Computed values

Within rVV10, Sn4N4At3Br [Fmm2] is found to have an enthalpy of formation of 0.00 eV/atom.
BaLaS2F [P4/nmm] (+1% biaxial strain in the (100) plane, other dimensions held) was studied in r²SCAN (remark: without LO-TO splitting), where its highest-frequency Γ mode without LO–TO splitting equals 364 cm^-1.
Pt5Mg [Cmmm] was studied in MACE-MPA-0 (machine-learned potential), where its polycrystalline shear modulus in the Voigt-Reuss-Hill approximation equals 75.33 GPa, its polycrystalline Young's modulus (Hill) equals 200.8 GPa, its VRH Poisson's ratio equals 0.333, its polycrystalline longitudinal sound velocity equals 4.097 km s⁻¹, its transverse elastic wave velocity in the polycrystal equals 2.052 km s⁻¹ and its Debye temperature Θ_D from the average sound velocity equals 275.1 K.
Within PBEsol, Y2ZnAl [Amm2] is found to have a total-energy difference E − E_Fm-3m of 41.72 meV per atom, a VRH Poisson's ratio of 0.256, a polycrystalline longitudinal sound velocity of 4.793 km s⁻¹, a transverse elastic wave velocity in the polycrystal of 2.743 km s⁻¹ and a Debye temperature Θ_D from the average sound velocity of 318.2 K.
AlGaP2 [P3m1] (strained +1.2% in shear between [1-100] and [0001]) was studied in r²SCAN, where its average nearest-neighbor distance equals 2.360 Å, its shortest P–neighbor distance in the first coordination shell equals 2.357 Å and its longest P bond length in the first coordination shell equals 2.377 Å.
Within HSE06, AgPdScY [Amm2] (remark: doubtful: it includes the strain energy of another functional's geometry) is found to have an enthalpy of formation of -0.62 eV/atom.
Within MS-B86bl, zinc-blende beryllium oxide (+2% (110) biaxial strain) is found to have a mean atomic volume of 7.3 A^3/atom. In experiments on unstrained BeO (P63mc), the volume is 6.90 Å³/atom (diffraction).
MgYPt4 [F-43m] was studied in LDA, where its density of states within about 0.2 eV of the Fermi energy equals 0.426 states/eV per atom.